DFT results

r2SCAN meta-GGA predicts that Nb5S4 (space group I4/m) has a density of 6.339 g/cm3, an avg. NN distance rNN of 2.516 Å, a length of lattice vector a of 9.657 Å, a c of 3.330 Å and an average distance from the S site to its 6 nearest neighbors of 2.576 Å.

GGA-PBE gives V2AgO4 (space group I41/amd) (ferromagnetic (001) planes stacked antiferromagnetically) a density of 5.540 g/cm3 and an avg. NN distance rNN of 2.010 Å.

GGA-PBEsol predicts that Na4H3F (space group Pm-3m) (+1% uniaxial strain along [110]) has a density of 1.760 g/cm3, an avg. NN distance rNN of 2.368 Å, a distance from hydrogen to the closest atom in its first coordination shell of 2.368 Å, a maximum distance from H to its first-shell neighbors of 2.383 Å and a mean transverse normal strain of -0.192 %.

GGA-PBEsol gives Ni3Cu4Al5 (space group Cmm2) a density of 6.053 g/cm3, an avg. NN distance rNN of 2.383 Å, a length of lattice vector a of 4.605 Å, a unit cell dimension b of 8.513 Å, a c of 7.910 Å and a Ni-site bond distance averaged over the first neighbor shell of 2.337 Å.

GGA-PBEsol gives SnGe2HfO8 (space group Cmm2) a density of 7.281 g/cm3, an avg. NN distance rNN of 1.930 Å, a length of lattice vector a of 6.499 Å, a unit cell dimension b of 6.538 Å, a c of 6.124 Å and an average distance from the Hf site to its 6 nearest neighbors of 2.056 Å.

GGA-PBEsol gives ZrSnSe4 (space group I-4) a density of 4.833 g/cm3, an avg. NN distance rNN of 2.537 Å, a length of lattice vector a of 5.753 Å, a c of 10.92 Å and an average distance from the Se site to its 2 nearest neighbors of 2.543 Å.

GGA-PBE gives AgAlZr2O6 (space group P4/mmm) a density of 5.152 g/cm3, an avg. NN distance rNN of 2.168 Å, a length of lattice vector a of 4.028 Å, a c of 8.208 Å and an average distance from the Zr site to its 6 nearest neighbors of 2.058 Å.

GGA-PBE predicts that Hf2CN (space group P4/mmm) has a density of 13.15 g/cm3, an avg. NN distance rNN of 2.294 Å, a length of lattice vector a of 3.247 Å, a c of 4.588 Å and an average distance from the Hf site to its 6 nearest neighbors of 2.295 Å.

GGA-PBEsol gives SrHfO3 (space group Imma) a density of 7.758 g/cm3, an avg. NN distance rNN of 2.153 Å, a length of lattice vector a of 5.756 Å, a unit cell dimension b of 8.087 Å, a c of 5.777 Å and an average distance from the Hf site to its 6 nearest neighbors of 2.068 Å. When SrHfO3 (perovskite) is measured, the density is 7.74 g/cm³ (from unit-cell volume).

GGA-PBEsol gives In2GaAl2P5 (space group Cm) a density of 3.799 g/cm3, an avg. NN distance rNN of 2.397 Å, a length of lattice vector a of 13.18 Å, a unit cell dimension b of 3.973 Å, a c of 9.747 Å and a β (conventional cell) of 119.5 deg.

GGA-PBE gives InAl3As4 (space group P-43m) (uniaxial strain ∥ [001]: +2.25%) a density of 4.099 g/cm3, an avg. NN distance rNN of 2.519 Å, a distance from indium to the closest atom in its first coordination shell of 2.644 Å, a maximum distance from In to its first-shell neighbors of 2.644 Å and a mean transverse normal strain of -0.709 %.

r2SCAN meta-GGA predicts that cubic PdSe2 (-0.75% equibiaxial strain in (110)) has a density of 7.276 g/cm3, an avg. NN distance rNN of 2.461 Å, a distance from palladium to the closest atom in its first coordination shell of 2.595 Å, a maximum distance from Pd to its first-shell neighbors of 2.636 Å and an out-of-plane strain normal to (110) of 0.997 %. In the lab, unstrained PdSe2 (distorted pyrite-type orthorhombic, Pbca) shows a density of 6.77 g/cm³.

GGA-PBEsol gives Cd5SSe2Te2 (space group Imm2) a density of 7.053 g/cm3, an avg. NN distance rNN of 2.787 Å, a length of lattice vector a of 4.006 Å, a unit cell dimension b of 5.789 Å, a c of 20.45 Å and an average distance from the Cd site to its 6 nearest neighbors of 2.878 Å.

GGA-PBE predicts that Ge3As4 (space group Fd-3m) has a density of 5.317 g/cm3, an avg. NN distance rNN of 2.552 Å, a length of lattice vector a of 10.89 Å and an average distance from the As site to its 4 nearest neighbors of 2.605 Å.

rev-vdW-DF2 predicts that InBNP (space group P-6m2) has a density of 4.018 g/cm3, an avg. NN distance rNN of 2.322 Å, a length of lattice vector a of 4.022 Å, a c of 5.034 Å and an average distance from the In site to its 3 nearest neighbors of 2.322 Å.

r2SCAN meta-GGA gives HfZrNb2Si4 (space group Pmm2) a density of 6.950 g/cm3, an avg. NN distance rNN of 2.627 Å, a length of lattice vector a of 3.662 Å, a unit cell dimension b of 7.533 Å, a c of 4.918 Å and an average distance from the Nb site to its 10 nearest neighbors of 2.805 Å.

GGA-PBE gives LuGaAl2O6 (space group R3) a density of 6.421 g/cm3, an avg. NN distance rNN of 1.933 Å, a length of lattice vector a of 5.065 Å, a c of 13.78 Å and an average distance from the Lu site to its 6 nearest neighbors of 2.217 Å.

GGA-PBE predicts that SrCa2MgSi2 (space group Pmn21) has a density of 2.399 g/cm3, an avg. NN distance rNN of 2.873 Å, a length of lattice vector a of 4.728 Å, a unit cell dimension b of 7.719 Å, a c of 9.417 Å and a Si-site bond distance averaged over the first neighbor shell of 3.116 Å.

r2SCAN meta-GGA gives LiPdGaH6 (space group P-31c) a density of 4.169 g/cm3, an avg. NN distance rNN of 1.779 Å, a length of lattice vector a of 4.617 Å, a c of 8.163 Å and an average distance from the H site to its 3 nearest neighbors of 1.861 Å.

GGA-PBEsol gives MgZn3O4 (space group Pm) a density of 4.980 g/cm3 and an avg. NN distance rNN of 1.971 Å.

GGA-PBE gives MgCuPBr (space group P4/mmm) a density of 4.372 g/cm3, an avg. NN distance rNN of 2.595 Å, a length of lattice vector a of 3.814 Å, a c of 5.190 Å and an average distance from the P site to its 6 nearest neighbors of 2.663 Å.

GGA-PBEsol gives WTa2 (space group P-3m1) a density of 17.34 g/cm3, an avg. NN distance rNN of 2.763 Å, a length of lattice vector a of 3.047 Å, a c of 13.00 Å and an average distance from the Ta site to its 12 nearest neighbors of 2.930 Å.

GGA-PBEsol gives GaBAsSb (space group Immm) a density of 6.342 g/cm3, an avg. NN distance rNN of 2.517 Å, a length of lattice vector a of 5.035 Å, a unit cell dimension b of 5.331 Å, a c of 5.408 Å and an average distance from the B site to its 8 nearest neighbors of 2.888 Å.

GGA-PBEsol predicts that CdZn2Sc2O6 (space group R3m) has a density of 5.052 g/cm3, an avg. NN distance rNN of 2.022 Å, a length of lattice vector a of 3.366 Å, a c of 43.11 Å and a Sc-site bond distance averaged over the first neighbor shell of 2.100 Å.

GGA-PBE predicts that rutile (TiO2) has a density of 4.139 g/cm3, an avg. NN distance rNN of 1.960 Å, a length of lattice vector a of 4.647 Å, a c of 2.968 Å and a minimum distance from Ti to any other atom of 1.960 Å. When it is measured, the density is 4.2 g/cm³ (rutile, 293 K) and a = 4.594 Å (rutile).

GGA-PBE predicts that PtNi3Sn4 (space group R3m) has a density of 9.866 g/cm3, an avg. NN distance rNN of 2.649 Å, a length of lattice vector a of 8.146 Å, a c of 7.434 Å and an average distance from the Pt site to its 13 nearest neighbors of 3.105 Å.

GGA-PBEsol gives HfZrNb2O8 (space group C222) a density of 5.989 g/cm3, an avg. NN distance rNN of 2.041 Å, a length of lattice vector a of 5.644 Å, a unit cell dimension b of 10.15 Å, a c of 5.647 Å and an average distance from the Nb site to its 6 nearest neighbors of 2.042 Å.

GGA-PBE gives ZrRuN2 (space group P-3m1) a density of 8.184 g/cm3, an avg. NN distance rNN of 2.214 Å, a length of lattice vector a of 3.056 Å, a c of 5.525 Å and an average distance from the Ru site to its 6 nearest neighbors of 2.186 Å.

GGA-PBEsol predicts that GeZn2O3 (space group P63mc) has a density of 5.314 g/cm3, an avg. NN distance rNN of 1.990 Å, a length of lattice vector a of 3.250 Å, a c of 17.18 Å and an average distance from the Ge site to its 4 nearest neighbors of 2.219 Å.

GGA-PBEsol gives Al2InN3 (space group Immm) a density of 5.932 g/cm3, an avg. NN distance rNN of 2.047 Å, a length of lattice vector a of 2.996 Å, a unit cell dimension b of 4.329 Å, a c of 9.100 Å and an average distance from the Al site to its 6 nearest neighbors of 2.105 Å.

GGA-PBE gives Cu4SiCO6 (space group C2) a density of 3.691 g/cm3, an avg. NN distance rNN of 1.606 Å, a length of lattice vector a of 5.916 Å, a unit cell dimension b of 11.33 Å, a c of 5.802 Å and a β (conventional cell) of 115.4 deg.

GGA-PBEsol predicts that B3AlN2Sb2 (space group Pmm2) has a density of 5.142 g/cm3, an avg. NN distance rNN of 1.852 Å, a length of lattice vector a of 2.769 Å, a unit cell dimension b of 2.907 Å, a c of 13.28 Å and an average distance from the B site to its 2 nearest neighbors of 1.564 Å.